We ran DFT (PBE) on Pt2Al3 (#164) and found that its volume per atom is 16.3 Å^3/atom.
We ran r2SCAN+rVV10 on Rb2YBiS4 (#166) and found that its volume per atom is 27.6 Å^3/atom.
When Na2HgSnS4 (#2) is calculated with r2SCAN meta-GGA, the volume per atom is 22.1 Å^3/atom.
When Ni2ZnSi (P21) is calculated with r2SCAN meta-GGA, the volume per atom is 11.4 Å^3/atom.
We ran r2SCAN meta-GGA on K2SrSnI6 (#5) and found that its volume per atom is 47.8 Å^3/atom.
We ran r2SCAN+rVV10 on MnPtO3 (Pnma) and found that its volume per atom is 10.6 Å^3/atom.
We ran r2SCAN meta-GGA on Cs2RbCeCl6 (#225) and found that its volume per atom is 39.7 Å^3/atom.
We ran HSE06 hybrid DFT on CsCuO (#63) and found that its volume per atom is 27.0 Å^3/atom. When it is measured, the volume is 25.60 Å³/atom (diffraction).
We ran r2SCAN+rVV10 on antifluorite K2O and found that its volume per atom is 21.1 Å^3/atom. When K2O (Fm-3m) is measured, the volume is 22.22 Å³/atom (diffraction).
We ran r2SCAN+rVV10 on Ba3P2Se8 (#15) and found that its volume per atom is 29.3 Å^3/atom.
We ran r2SCAN+D4 on (C4H4N2)(Br2) (Immm) and found that its volume per atom is 15.1 Å^3/atom.
We ran DFT (PBE) on TlBiS2 (#227) and found that its volume per atom is 27.6 Å^3/atom. As measured, TlBiS2 (R-3m) has a volume of 26.59 Å³/atom (295 K, diffraction).
When zinc blende BeSe is calculated with r2SCAN+rVV10, the volume per atom is 17.1 Å^3/atom.
When Cs3Lu2Br9 (#164) is calculated with r2SCAN+rVV10, the volume per atom is 35.2 Å^3/atom.
We ran r2SCAN meta-GGA on VCoNi2 (#139) and found that its volume per atom is 11.0 Å^3/atom.
We ran r2SCAN meta-GGA on LiEuBeF5 (#143) and found that its volume per atom is 10.9 Å^3/atom.
When BeThF6 (#82) is calculated with r2SCAN meta-GGA, the volume per atom is 15.5 Å^3/atom.
When antifluorite Rb2Te (Fm-3m) is calculated with DFT (PBE), the volume per atom is 53.0 Å^3/atom.
We ran HSE06 hybrid DFT on LiCa2SiN3 (#12) and found that its volume per atom is 12.5 Å^3/atom.
We ran r2SCAN+rVV10 on Na3SbTe4 (I-43m) and found that its volume per atom is 31.8 Å^3/atom.
When CeCoB4 (#65) is calculated with DFT (PBE), the volume per atom is 9.9 Å^3/atom.
When K2CoH7 (#25) (no spin) is calculated with r2SCAN meta-GGA, the volume per atom is 13.2 Å^3/atom.
We ran r2SCAN meta-GGA on K2TcCl6 (Fm-3m) and found that its volume per atom is 26.6 Å^3/atom.
We ran r2SCAN+rVV10 on K2Mn3Cd5P6 (#160) and found that its volume per atom is 22.5 Å^3/atom.
We ran r2SCAN+rVV10 on Fe2HfBr10 (P2/c) and found that its volume per atom is 29.0 Å^3/atom.
When KMgAlF6 (#74) is calculated with r2SCAN meta-GGA, the volume per atom is 13.6 Å^3/atom.
We ran r2SCAN meta-GGA on SnS2 (P42/mnm) and found that its volume per atom is 23.5 Å^3/atom.
When Mn2CrO4 (#227) is calculated with r2SCAN+rVV10, the volume per atom is 10.9 Å^3/atom.
When Li6ZrWO8 (#3) is calculated with r2SCAN meta-GGA, the volume per atom is 9.5 Å^3/atom.
We ran r2SCAN+rVV10 on CsCaBr2Cl (P4/mmm) and found that its volume per atom is 34.4 Å^3/atom.
When Rb3Lu3Te2S4 (#164) is calculated with r2SCAN+rVV10, the volume per atom is 28.7 Å^3/atom.
We ran r2SCAN meta-GGA on FrTlSn2Po6 (#1) and found that its volume per atom is 44.4 Å^3/atom.